First-principles data

At the LDA level, ZrO2 (polar orthorhombic Pca2₁) doped with Mg on 9.38% of the cation sublattice and charge-balanced by vacancies on 4.69% of O sites (stress-free, one quasi-random Zr29Mg3O61 cell) (remark: not checked against measurements; a more distorted form of the stress-free polar phase is lower) shows a lattice parameter a of 5.148 Å, a b of 5.035 Å and a lattice constant c of 5.034 Å.
At the LDA level, rock-salt AlN doped with 8.33 at.% La (cation basis) (stress-free, one quasi-random Al44La4N48 cell) (remark: not checked against measurements) shows a lattice parameter a of 4.179 Å.
At the r2SCAN+rVV10 level, rock-salt ZnO doped with 8.33 at.% Mg (cation basis) (stress-free, one quasi-random Zn44Mg4O48 cell) (remark: not checked against measurements) shows a lattice parameter a of 4.249 Å.
At the r²SCAN level, Pd (space group #225) (remark: run without spin, though r2SCAN would give the crystal moments) shows a lattice parameter a of 3.915 Å. Measurements on it find a = 3.89 Å (fcc).
According to r²SCAN, GaN with dual cation substitution by Zn (12.5%) and Hf (12.5%) in the layered-hexagonal (h-BN-type) phase, layers held planar (stress-free, one quasi-random Ga36Zn6Hf6N48 cell) (remark: not checked against measurements) has a lattice parameter a of 3.366 Å and a lattice constant c of 4.743 Å.
According to PBEsol, Hf0.5Zr0.5O2 in space group Pca2₁ (No. 29) ((011) film at +3% biaxial strain, one quasi-random Hf16Zr16O64 cell) (remark: not checked against measurements) has a lattice parameter a of 5.400 Å, a b of 5.046 Å and a lattice constant c of 5.086 Å.
At the HSE06 level, wurtzite AlN doped with 4.17% B on the cation sites (stress-free, one quasi-random Al46B2N48 cell) (remark: not checked against measurements) shows a lattice parameter a of 3.083 Å and a lattice constant c of 4.935 Å.
According to r2SCAN+rVV10, w-AlN with 2.08% of the anion sites occupied by C and 2.08% by O (stress-free, Al48CN46O cell) (remark: not checked against measurements) has a lattice parameter a of 3.109 Å and a lattice constant c of 4.976 Å.
At the r2SCAN+rVV10 level, ZrO2 (polar orthorhombic Pca2₁) doped with Ca on 3.12% of the cation sublattice and charge-balanced by vacancies on 1.56% of O sites ((001) film at +3% biaxial strain, one quasi-random Zr31CaO63 cell) (remark: not checked against measurements) shows a lattice parameter a of 5.431 Å, a b of 5.217 Å and a lattice constant c of 5.019 Å.
At the PBEsol level, zinc blende AlN co-doped with 8.33% Zn and 8.33% Zr on the cation sites (stress-free, one quasi-random Al40Zn4Zr4N48 cell) (remark: not checked against measurements) shows a lattice parameter a of 4.441 Å.
At the LDA level, zinc blende AlN with Ca on 4.17% of the cation sites and Ti on 4.17% of the cation sites (stress-free, one quasi-random Al44Ca2Ti2N48 cell) (remark: not checked against measurements) shows a lattice parameter a of 4.384 Å.
According to r2SCAN+rVV10, TiO2 in the anatase structure with Ti-site substitution of 4 Si per 8 f.u. (one quasi-random cell, stress-free, space group P2221, the ideal anatase cell's axes a ≤ b) (remark: not checked against measurements) has a lattice parameter a of 3.625 Å, a lattice constant b of 3.625 Å, a lattice parameter c of 9.054 Å, a formula unit volume V_fu of 29.74 Å3 and a greatest deviation of any interaxial angle from 90° of 0.1 °.
At the LDA level, rutile TiO2 with 1 Al for Ti and 1 Cl for O in 8 formula units (lowest arrangement found, stress-free, space group Cm, the ideal rutile cell's axes a ≤ b) (remark: not checked against measurements) shows a lattice parameter a of 4.612 Å, a lattice constant b of 4.612 Å, a lattice parameter c of 2.941 Å, a formula unit volume V_fu of 31.23 Å3 and a greatest deviation of any interaxial angle from 90° of 3.2 °.
According to PBEsol, polar orthorhombic (Pca21) Hf0.5Zr0.5O2 with Sr on 3.12% of the cation sites and compensating vacancies on 1.56% of the O sites ((111) film at -3% biaxial strain, one quasi-random Zr16Hf15SrO63 cell) (remark: not checked against measurements) has a lattice parameter a of 5.185 Å, a b of 4.992 Å and a lattice constant c of 5.033 Å.
According to r²SCAN, zincblende AlN with 41.7% In cation substitution (stress-free, one quasi-random Al28In20N48 cell) (remark: not checked against measurements) has a lattice parameter a of 4.623 Å.
According to PBEsol, zinc blende GaN with Sr on 16.7% of the cation sites and Zr on 16.7% of the cation sites (stress-free, one quasi-random Ga32Sr8Zr8N48 cell) (remark: not checked against measurements) has a lattice parameter a of 4.736 Å.
According to r²SCAN, GaPtZr (space group #190) has a lattice parameter a of 7.151 Å and a lattice parameter c of 7.132 Å. Experimentally, GaPtZr (P-62c) has a = 7.145, c = 7.063 Å (X-ray diffraction).
At the PBEsol level, ZrO2 (polar orthorhombic Pca2₁) doped with La on 6.25% of the cation sublattice and charge-balanced by vacancies on 1.56% of O sites ((001) film at 0% biaxial strain, one quasi-random Zr30La2O63 cell) (remark: not checked against measurements) shows a lattice parameter a of 5.284 Å, a b of 5.076 Å and a lattice constant c of 5.117 Å.
At the LDA level, cubic rocksalt (B1) Al0.67Sc0.33N doped with germanium on 12.5% of the cation sites, charge-balanced by vacancies on 4.17% of the cation sites (stress-free, one quasi-random Al24Sc16Ge6N48 cell) (remark: not checked against measurements) shows a lattice parameter a of 4.194 Å.
According to r²SCAN, a random zinc-blende GaAs0.917Bi0.083 alloy has a lattice parameter a of 5.723 Å, a ⟨d(As-Ga)⟩ of 2.463 Å and a ⟨d(Bi-Ga)⟩ of 2.657 Å.
At the r2SCAN+rVV10 level, B-doped layered hexagonal Al0.67Sc0.33N (8.33% of cation sites, layers held flat) (clamped to the wurtzite phase's (0001) plane at +3% biaxial strain, one quasi-random Al28Sc16B4N48 cell) (remark: not checked against measurements) shows a lattice parameter a of 3.342 Å and a lattice constant c of 4.451 Å.
At the r2SCAN+rVV10 level, oxygen-deficient wurtzite Zn0.67Mg0.33O (2.08% of O sites vacant, no charge compensation) (stress-free, one quasi-random Zn32Mg16O47 cell) (remark: not checked against measurements) shows a lattice parameter a of 3.229 Å and a lattice constant c of 5.141 Å.
According to r²SCAN, GaN with dual cation substitution by Mg (16.7%) and Nb (8.33%) in the layered-hexagonal (h-BN-type) phase, layers held planar (stress-free, one quasi-random Ga36Mg8Nb4N48 cell) (remark: not checked against measurements) has a lattice parameter a of 3.383 Å and a lattice constant c of 4.589 Å.
At the r2SCAN+rVV10 level, calcium- and zirconium-codoped wurtzite AlN, with 8.33% and 8.33% of cation sites occupied, respectively (stress-free, one quasi-random Al40Ca4Zr4N48 cell) (remark: not checked against measurements) shows a lattice parameter a of 3.207 Å and a lattice constant c of 5.048 Å.
According to r²SCAN, layered hexagonal (held flat) GaN with Er on 8.33% of the cation sites (stress-free, one quasi-random Ga44Er4N48 cell) (remark: not checked against measurements) has a lattice parameter a of 3.361 Å and a lattice constant c of 4.747 Å.
According to RPBE, Heusler SnPd2Y (remark: the lattice has imaginary phonons at 295 K in one or more functionals) has a lattice parameter a of 6.863 Å. When it is measured, a = 6.719 Å (diffraction).
According to LDA, perovskite CaTiO3 with 1 Y for Ca and 1 Al for Ti in 8 formula units (one quasi-random cell, stress-free, space group P1, pseudocubic axes a ≤ b ≤ c) (remark: not checked against measurements) has a lattice parameter a of 3.744 Å, a lattice constant b of 3.757 Å, a lattice parameter c of 3.766 Å, a formula unit volume V_fu of 52.95 Å3, a mean bridging-anion bond angle between neighbouring octahedra of 152.7 ° and a greatest deviation of any interaxial angle from 90° of 1.3 °.
At the r2SCAN+rVV10 level, the 180° domain wall on (010) in polar orthorhombic (Pca21) Hf0.750Zr0.250O2 (with the tetragonal pattern reversed and the polar layers in register, which is locally Pbca, one random arrangement of 168 sites) shows a lattice parameter a of a single domain of 5.241 Å, a lattice constant b (of a single domain) of 5.028 Å and a c_single-domain of 5.053 Å.
At the r2SCAN+rVV10 level, zinc blende AlN co-doped with 12.5% Zn and 12.5% Zr on the cation sites (stress-free, one quasi-random Al36Zn6Zr6N48 cell) (remark: not checked against measurements) shows a lattice parameter a of 4.468 Å.
According to HSE06, Ge-doped polar orthorhombic Hf0.5Zr0.5O2 (Pca2₁) with Ge on 9.38% of cation sites (stress-free, one quasi-random Zr15Hf14Ge3O64 cell) (remark: not checked against measurements; the polar phase is strongly distorted) has a lattice parameter a of 5.318 Å, a b of 5.001 Å and a lattice constant c of 5.057 Å.
According to PBEsol, rutile TiO2 with 1 Zn for Ti and 1 O vacancy in 16 formula units (lowest arrangement found, stress-free, space group Cm, the ideal rutile cell's axes a ≤ b) (remark: not checked against measurements) has a lattice parameter a of 4.605 Å, a lattice constant b of 4.605 Å, a lattice parameter c of 2.949 Å, a formula unit volume V_fu of 31.26 Å3 and a greatest deviation of any interaxial angle from 90° of 1.0 °.
At the PBEsol level, SrHfO3 (perovskite) ((110) film at +2% biaxial strain, space group Pnma, pseudocubic axes a ≤ b) (remark: not checked against measurements) shows a lattice parameter a of 4.077 Å, a lattice constant b of 4.077 Å, a lattice parameter c of 4.153 Å, a formula unit volume V_fu of 68.99 Å3, a mean bridging-anion bond angle between neighbouring octahedra of 157.0 ° and a greatest deviation of any interaxial angle from 90° of 2.1 °.